Simulation summary

At the r²SCAN+D3(BJ) level, C6H18N8O6S2 in P-1, #2 ((001)-plane biaxial strain: -3.6%) shows an atomic volume of 9 A^3/atom. In the lab, unstrained C6H18N8O6S2 (P-1) shows a volume of 9.19 Å³/atom (100 K, diffraction). At the optB88-vdW level, L12 Pd3Ti ((111)-plane biaxial strain: -1.2%) shows an atomic volume of 15 A^3/atom. As measured, unstrained Pd3Ti (Pm-3m) has a volume of 13.94 Å³/atom (diffraction). At the PET-OMat-S (machine-learned potential) level, Ag4CoY5 in P4/mmm, #123 shows an atomic volume of 23 A^3/atom. At the MS-PBEl level, Au2ScSi2Y in P3m1, #156 shows an atomic volume of 19 A^3/atom. According to SOGGA11, Ga7N3As3Sb in Imm2 (-1% uniaxial strain along [100]) has an atomic volume of 18 A^3/atom. At the rVV10 level, C5H3Cl2HgI2N in C2/c, #15 shows an atomic volume of 19 A^3/atom. In the lab, it shows a volume of 19.44 Å³/atom (110 K, diffraction). According to MACE-MPA-0 (machine-learned potential), Ge2Pt7V in I4/mmm, #139 has an atomic volume of 16 A^3/atom. According to PBEsol, chalcopyrite silver aluminum sulfide in I-42d, #122 ((100)-plane biaxial strain: -2%) has an atomic volume of 20 A^3/atom. In the lab, unstrained AgAlS2 (I-42d) shows a volume of 20.80 Å³/atom (diffraction).